Computed values

PET-OMat-S (machine-learned potential) gives Hf4SiGe3 in Pm an average volume per atom of 18.2 Å3/atom. PET-OMAD-S (machine-learned potential) gives AgPt4Cd3 in I4/mmm an average volume per atom of 16.4 Å3/atom. HSE06 gives ZnNa4As2 in R-3m (biaxially strained by -0.8% in the (0001) plane) an average volume per atom of 26.9 Å3/atom. SevenNet-0 (machine-learned potential) gives K3H2Br in P-3m1 an average volume per atom of 28.1 Å3/atom. r2SCAN gives TlHg2LiSe3S in Cm an average volume per atom of 27.5 Å3/atom. OFR2 gives fluorite-type Sn2Pt in Fm-3m an average volume per atom of 22.4 Å3/atom. Measurements on it find a volume of 22.25 Å³/atom (diffraction). rev-vdW-DF2 gives Ga2Ag3Ca in Cmmm (biaxially strained by +1% in the (001) plane) an average volume per atom of 20.2 Å3/atom. PBEsol predicts that AlY3C in Pm-3m has an average volume per atom of 22.6 Å3/atom. MS-PBEl gives CaZnCuGe2 in I-4m2 an average volume per atom of 18.2 Å3/atom. rev-vdW-DF2 gives InTi2ZrC in P4/mmm an average volume per atom of 16.4 Å3/atom. PET-OMAD-S (machine-learned potential) predicts that Rb2LaBiTe2S2 in P2/m has an average volume per atom of 34.5 Å3/atom. SevenNet-0 (machine-learned potential) predicts that CuGeF6 in P-1 has an average volume per atom of 12.7 Å3/atom.